Simulation summary

At the DFT-PBEsol level, rutile-type MnF2 (remark: without LO-TO splitting) shows a top optical phonon of 456 cm⁻¹. Experimentally, MnF2 (P42/mnm) has a highest zone-centre phonon of 480.5 cm⁻¹ (rutile, antiferromagnetic, 5 K, Raman scattering). According to PBE+D3(BJ), Au5Sb in R32 ((0001)-plane biaxial strain: +1.6%, cell clamped out of plane) has a density of states within about 0.2 eV of the Fermi level of 0.269 states/eV per atom. According to DFT (LDA), WMoN2 in P3m1 ((0001)-plane biaxial strain: +2.4%, cell clamped out of plane) has a density of states within about 0.4 eV of the Fermi level of 0.748 states/eV per atom. According to PET-OMAD-S+D3(BJ) (machine-learned potential), As2Te2ClI in P3m1 has a bulk modulus of 37 GPa. According to DFT-PBEsol, NbTi3O8 in C2/m (-1.2% biaxial strain in the (001) plane) has a volume of 10.6 Å³ per atom. At the SevenNet-0+D3(BJ) (machine-learned potential) level, LaSi2TaO8 in I-4m2 (pressure: 2.5 GPa) (remark: without LO-TO splitting) shows a top optical phonon of 1049 cm⁻¹. According to DFT-PBEsol, NaMnAs in P4/nmm has a largest spin moment on one atom of 3.512 μB. In the lab, NaMnAs (P4/nmm) shows an ordered moment of 4.01 μB (powder, for Mn, 14 K, neutron diffraction). According to DFT-PBEsol, wurtzite BN (+2.4% [1-100] uniaxial strain, lateral dimensions fixed) has a calculated band gap of 4.99 eV. When unstrained BN (hexagonal (α-BN), P63/mmc) is measured, the band gap is 6.0 eV (approximate). At the PET-MAD-S 1.6 (machine-learned potential) level, a 2D slab of GaTe (strained +1% along both in-plane axes) (remark: without LO-TO splitting) shows a top optical phonon of 286 cm⁻¹. According to HSE06@PBE, BiSbSeTe2 in C2/m (-0.8% biaxial strain in the (100) plane) has a calculated band gap of 0.46 eV. At the EAM (force field) level, W3Re in Immm (-0.8% uniaxial strain along [010]) shows a volume of 15.1 Å³ per atom. At the PW91 level, hexagonal MoP (+3.38% shear deformation between [1-100] and [11-20]) shows a density of states within about 0.2 eV of the Fermi level of 0.409 states/eV per atom and a mean Fermi velocity of 5.959 10⁵ m/s. According to PBEsol+D3(BJ), CdS in P-6m2 (remark: doubtful) has a density of states within about 0.4 eV of the Fermi level of 0.194 states/eV per atom. According to PBEsol+U, MgHfO3 in P4mm has a volume of 13.5 Å³ per atom. At the rev-vdW-DF2 level, SnS in P63mc shows a density of 4.764 g/cm³, a mean distance to the nearest neighbour of 2.705 Å, a lattice constant a of 3.908 Å and a mean distance from the Sn site to its 3 nearest neighbours of 2.705 Å. As measured, SnS (orthorhombic, Pnma) has a density of 5.08 g/cm³. According to PET-OMAD-S (machine-learned potential), TiN has a volume of 9.3 Å³ per atom. When it is measured, the volume is 9.51 Å³/atom (diffraction).